Formula & Symmetry & System & Method & Remark & Result & observed \\
\hline
SrMg2 & Fd-3m & - & PBEsol+SOC & doubtful & density of states N(E) averaged over approximately EF ± 0.2 eV 0.803 states/eV per atom & - \\
Pt3Ca2Si & R-3m & - & hybrid DFT (HSE06) & - & ΔEf -1.08 eV per atom & - \\
PtRh2Ir & I-4m2 & - & SevenNet-0 (machine-learned potential) & - & ΔEf 0.00 eV per atom & - \\
AlPdTi & P6_3/mmc & - & vdW-DF3-opt1 & - & calculated bandgap energy 0.00 eV & - \\
Cd2Mg2SSe3 & P3m1 & - & rMS-RPBEl & - & ΔEf -0.92 eV per atom & - \\
layered lithium chromium oxide & - & - & PET-OMat-S (machine-learned potential) & - & ω_max(Γ) of the simulation cell 565.2 cm⁻¹ & - \\
HfScN & P-6m2 & - & HISS+SOC & - & density of states N(E) averaged over approximately EF ± 0.2 eV 0.277 states/eV per atom & - \\
Al4HgZn3Sr2 & Amm2 & - & DFT (PBEsol) & - & longitudinal sound speed in the polycrystalline material 4.646 km s⁻¹; transverse elastic wave velocity in the polycrystal 2.756 km s⁻¹; Debye temperature ΘD from the average sound velocity 331.1 K & - \\
LiIrO2 & P-3m1 & - & SevenNet-l3i5 (machine-learned potential) & without LO-TO splitting & highest phonon wavenumber at q = 0 (without LO–TO splitting) 528 cm⁻¹ & - \\
Al7Cu & P4/mmm & same cell size and shape as AgAl7 & DFT (PBEsol) & - & phonon resistivity ρph perpendicular to c at T = 300 K 5.593 micro-ohm cm; e-ph resistivity at 300 K (I ∥ c) 6.417 micro-ohm cm; λe-ph 0.566; mean free path of electrons at 300 K 11.03 nm & - \\
Co4MoHf & F-43m & - & hybrid DFT (HSE06) & doubtful: a missing or small moment may come from starting with too little spin, or none & ΔEf 0.52 eV per atom & - \\
InCdCrF6 & P312 & - & TASK & - & maximum site-projected spin moment 3.021 μB & - \\
NaKPdH2 & I4mm & - & PET-OMAD-S (machine-learned potential) & - & volume per atom 17.9 Å3/atom & - \\
NbCu5 & F-43m & at 6 GPa & optB86b-vdW & - & volume per atom 12.4 Å3/atom & - \\
ZnBaTe2O7 & Ama2 & -3% biaxial strain parallel to (001), zero out-of-plane strain & hybrid DFT (HSE06) & - & average nearest-neighbour interatomic distance 1.967 Å; shortest Ba–neighbor distance in the first coordination shell 2.740 Å; distance from Ba to its farthest first-shell neighbor 2.922 Å & - \\
HfAlSi & P-62m & - & PET-OMAD-S (machine-learned potential) & without LO-TO splitting & highest phonon wavenumber at q = 0 (without LO–TO splitting) 402 cm⁻¹ & - \\
Zn3BeS4 & P-43m & - & GW (G0W0@HSE06) & - & calculated direct band gap 4.525 eV & - \\
BiSn6Au3Sb2 & C2/m & uniaxial [001] strain of -0.75% & DFT (r2SCAN) & - & volume per atom 26.0 Å3/atom & - \\
ordered Ge2.5Si1.5C & R3m & - & DFT (LDA) & - & density of states N(E) averaged over approximately EF ± 0.2 eV 0.135 states/eV per atom & - \\
Na3As-type sodium phosphide & - & - & PET-OMAD-S (machine-learned potential) & - & volume per atom 23.2 Å3/atom & volume = 23.32 Å³/atom (165 K, diffraction) \\
TaCuO3 & R-3c & - & DFT (PBEsol) & - & lowest ω_opt(Γ) (< 0 if imaginary) -37.65 cm⁻¹ & - \\
ZnPtHfMg & F-43m & at 5 gigapascals & DFT (r2SCAN) & - & lowest ω_opt(Γ) (< 0 if imaginary) 105.3 cm⁻¹ & - \\
infinite-layer CuCaO2 & - & biaxial ε∥ = +0.8%, (110) plane & DFT (PBEsol) & - & volume per atom 11.6 Å3/atom & - \\
cadmium telluride & - & - & DFT (r2SCAN) & - & calculated bandgap energy 1.17 eV & band gap = 1.45 eV (bulk) \\